Calculated properties

formula, measured, functional, volume per atom [Å³/atom]
hexagonal rhenium diboride, volume 9.08 Å³/atom (diffraction), BLYP, 9.5